GGA-PBEsol gives a two-dimensional structure of Fe$_{2}$SbCl a magnetic moment of 1.23 Bohr magnetons per atom.
GGA-PBE gives trigonal Al$_{3}$BP$_{3}$Sb (P3m1) a calculated VBM–CBM gap of 0.00 eV.
r²SCAN gives PtSn4 (Ccce) (-2.4% biaxial strain in the (001) plane) a cell parameter a of 6.314 Å, a b-axis length of 11.25 Å, a c of 6.543 Å, a density ρ of 9.574 g/cm^3, an average nearest-neighbour interatomic distance of 2.779 Å and a minimum first-shell distance around Sn of 2.779 Å. In experiments on PtSn4 (orthorhombic PtSn4, Ccce), a = 6.418, b = 11.366, c = 6.384 Å (Ccce setting, diffraction refinement, on the paper's own axes).
GGA-PBEsol gives orthorhombic WMoS$_{6}$ (Amm2) (remark: without LO-TO splitting) a highest optical phonon frequency at Γ of 536 1/cm.
GGA-PBEsol predicts that hexagonal AuInO$_{2}$ (P6$_{3}$/mmc) has a volume of 14.7 Å3/atom.
HSE06@PBE predicts that zinc-blende ZnO (+1.5% uniaxial strain along [111]) has a calculated minimum direct energy gap of 2.410 eV. As measured, unstrained ZnO (zinc blende, F-43m) has a band gap of 3.27 eV.
BLYP predicts that PbS (F-43m) has a volume of 38.7 Å3/atom. In the lab, PbS (Fm-3m) shows a volume of 26.15 Å³/atom (diffraction).
r²SCAN predicts that MgS (F-43m) (+1.5% uniaxial strain along [111]) has a strain energy E$_{s}$ of 1.203 meV per atom and a uniaxial normal stress (compression negative) of 1.246 GPa.
GGA-PBEsol gives monoclinic Ga$_{4}$Al$_{2}$Sb$_{2}$PN$_{3}$ (Pm) (+1.6% uniaxial strain along [001]) (remark: doubtful) a strain energy E$_{s}$ of 1.673 meV per atom.
MACE-MPA-0 (machine-learned potential) predicts that cubic BaPbSO$_{6}$ (F-43m) has an incompressibility of 32 GPa.
GGA-PBE gives a sheet of SiTe2 a work function φ of 4.78 eV.
HSE06@PBE gives TlAg2I3 (Cmcm) (on the lattice of CsAg2I3) a calculated minimum direct energy gap of 3.092 eV.
rev-vdW-DF2 predicts that trigonal YGe$_{2}$SbTe$_{5}$ (P3m1) (at 4 GPa) has a volume of 28.0 Å3/atom.
PBE0@PBE gives trigonal In$_{4}$Te$_{2}$SeS (P3m1) (P3m1 order with 0% unlike pairs) a calculated VBM–CBM gap of 1.19 eV.
TPSS gives tetragonal Sr$_{2}$TiRuO$_{6}$ (P4/mbm) (remark: doubtful) an electron spin polarization in an energy window around E$_{F}$ of -45.91 % and a highest spin magnetic moment among all atomic sites of 1.376 μ_B.
GGA-PBEsol predicts that orthorhombic Fe$_{4}$O$_{5}$ (Cmcm) has a volume of 9.3 Å3/atom. As measured, it has a volume of 9.94 Å³/atom (diffraction).
GGA-PBEsol gives CsCl-type SiRu (Pm-3m) a density of electronic states g(E) within roughly 0.2 eV on either side of the Fermi level of 0.113 states/eV per atom, a Voigt–Reuss–Hill shear modulus of 121.0 GPa, a modulus of elasticity (Hill average) of 316.9 GPa, an elastic stiffness c11 of 536.3 GPa, an elastic stiffness c12 of 147.5 GPa and an elastic stiffness c44 of 87.24 GPa.
PET-MAD-S 1.6 (machine-learned potential) gives monoclinic AlAg (C2/m) (-0.5% biaxial strain in the (100) plane) a volume of 16.4 Å3/atom. As measured, unstrained AlAg (R-3m) has a volume of 17.18 Å³/atom (diffraction).
GGA-PBEsol predicts that tetragonal zirconium titanate (I-4m2) (+1.6% biaxial strain in the (001) plane, other dimensions held) has a strain energy E$_{s}$ of 9.192 meV per atom and a mean in-plane stress (negative in compression) of 6.909 GPa.
GGA-PBEsol gives tetragonal GeSb$_{2}$S$_{4}$ (I-4m2) a density ρ of 4.720 g/cm^3, an average nearest-neighbour interatomic distance of 2.675 Å, a cell parameter a of 5.407 Å, a c of 10.69 Å and an average first-shell bond length around the S site of 2.696 Å.
GGA-PBE predicts that monoclinic zinc metagermanate (Cm) has a density ρ of 5.393 g/cm^3, an average nearest-neighbour interatomic distance of 1.854 Å, a cell parameter a of 12.68 Å, a b-axis length of 3.017 Å, a c of 6.188 Å and an angle between the a and c axes of the conventional cell of 104.6 deg.
HSE06@PBE gives K4ZnAs2 (R-3m) a calculated VBM–CBM gap of 1.39 eV.
GGA-PBEsol gives K5Sr2Bi3 (I4/mmm) a Voigt–Reuss–Hill shear modulus of 9.30 GPa, a modulus of elasticity (Hill average) of 23.15 GPa, an elastic stiffness c11 of 28.32 GPa, an elastic stiffness c12 of 10.45 GPa, an elastic stiffness c13 of 9.20 GPa and an elastic stiffness c33 of 22.76 GPa.
r²SCAN predicts that trigonal cadmium phosphide (P-3m1) has a calculated VBM–CBM gap of 0.00 eV. As measured, Cd3P2 (P42/nmc) has a band gap of 0.5 eV.
GGA-PBE predicts that tetragonal La$_{2}$Pd$_{3}$IrSn$_{4}$ (P4mm) has a density ρ of 9.129 g/cm^3, an average nearest-neighbour interatomic distance of 2.822 Å, a cell parameter a of 4.635 Å, a c of 10.70 Å and an average first-shell bond length around the Sn site of 2.683 Å.
PBE+D3(BJ) gives hexagonal TiTaS$_{4}$ (P-6m2) a volume of 18.6 Å3/atom.
r²SCAN predicts that rhombohedral Ge$_{2}$SSe (R-3m) has a heat of formation of -0.14 eV per atom.
GGA-PBE predicts that trigonal Cu$_{2}$ScGaO$_{4}$ (P-3m1) has a volume of 12.3 Å3/atom.
WC predicts that wurtzite GaN (P63mc) (+2.4% biaxial strain in the (11-20) plane) (remark: doubtful: it includes the strain energy of another functional's geometry) has a strain energy E$_{s}$ of 29.92 meV per atom.
GGA-PBE gives trigonal Al$_{2}$NP (P3m1) a Voigt–Reuss–Hill shear modulus of 55.39 GPa, a modulus of elasticity (Hill average) of 142.5 GPa, an elastic stiffness c11 of 176.7 GPa, an elastic stiffness c12 of 77.63 GPa, an elastic stiffness c13 of 63.67 GPa and an elastic stiffness c33 of 241.5 GPa.
GGA-PBE gives BaAg2Se2 (I4/mmm) (-1% biaxial strain in the (001) plane) (remark: without LO-TO splitting) a highest optical phonon frequency at Γ of 156 1/cm.
GLLB-SC predicts that scheelite-type NaO$_{4}$I has an average electron effective mass of 0.81 m_e.